Computed values

Task: estimate the MS0 result for AgIn2AsSe2 (I-4m2).
Answer: V/N 28.3 A^3/atom

Q: What does rigid-ion Morse (force field) give for ordered Mg0.75Zn0.25O (P-6m2) (at p = 1.5 GPa)?
A: The V/N is 11.0 A^3/atom.

Task: estimate the HSE result for Cs2CoS2F (P-3m1) (+1.5% axial strain in the [0001] direction).
Answer: V/N 22.3 A^3/atom

Task: estimate the r²SCAN result for LaSc5N6 (P-3m1).
Answer: V/N 12.4 A^3/atom

Q: What does GGA-PBEsol give for Mg2SrBr6 (P-62m)?
A: The V/N is 25.9 A^3/atom.

Q: What does r²SCAN give for BaSrSbI (R3m)?
A: The V/N is 43.3 A^3/atom.

Task: estimate the HSE result for Nb2CuSn (P4/mmm).
Answer: V/N 17.1 A^3/atom

Q: What does r²SCAN give for Hf2Sn2O (P4/mmm)?
A: The V/N is 19.5 A^3/atom.

Task: estimate the PET-MAD-S 1.6 (machine-learned potential) result for CaTiPt2In (I-4m2).
Answer: V/N 20.8 A^3/atom

Q: What does TPSS give for NiAs-type VS (P63/mmc)?
A: The V/N is 13.3 A^3/atom.
In experiments on it, the volume is 14.21 Å³/atom (diffraction).

Q: What does optB88-vdW give for TiPt5P (P4/mmm)?
A: The V/N is 15.7 A^3/atom.

Task: estimate the r²SCAN result for Ru3RhAl4 (Cmmm).
Answer: V/N 13.2 A^3/atom